Compound; Symmetry; Case; expt.; Functional; Remark; Result
MoCoNi2Si5; Imm2; biaxial ε∥ = -2%, (100) plane; -; PET-OMat-S (machine-learned potential); -; "E_strain 8.294 meV per atom; direction-averaged in-plane stress σip (positive for tension) -4.928 GPa"
MgB4; Pnma; +3.6% biaxial strain in the (001) plane; unstrained MgB4 (Pnma): volume = 9.04 Å³/atom (diffraction); MS-PBEl; -; average volume per atom 9.4 A^3/atom
zinc metastannate (ZnSnO3); R32; -; ZnSnO3 (R-3): optical gap = 3.7 eV (at an unstated temperature, by optical absorption); rMS-RPBEl; -; theoretical minimum vertical band gap 1.359 eV
La2Zn5In3; P-4m2; -; -; r²SCAN; -; average volume per atom 22.1 A^3/atom
VAg3; P63/mmc; -; -; GGA-PBEsol; -; net magnetic moment μ 0.00 μB per atom
LuOH; F-43m; -; -; HSE; -; "theoretical minimum vertical band gap 5.629 eV; directionally averaged hole effective mass (harmonic mean) 1.407 m₀"
TiSi2O6; C222; at 5 GPa; -; optB88-vdW; doubtful; directionally averaged hole effective mass (harmonic mean) 1.931 m₀
C4H3N3; Pc; +1.5% uniaxial strain along [001]; -; N12; doubtful; CBM effective mass 3.45 m₀
CdAuSn; F-43m; -; -; AM05; -; average volume per atom 22.9 A^3/atom
SnPt2S2Se4; P3m1; uniaxial [1-100] strain of -2.4%; -; TASK; doubtful: the average over energy may be far from the value at the Fermi level itself, and can even change the other way; DOS within ~0.2 eV of EF 0.063 states/eV per atom
C52H32N6; P-1; at 1 GPa; -; vdW-DF3-opt1; -; theoretical minimum vertical band gap 1.306 eV
Hg2Mn2SeTe3; P3m1; -; -; PET-OMat-S (machine-learned potential); -; wavenumber of the lowest-lying optical phonon at the Brillouin zone centre (negative if imaginary) 21.19 1/cm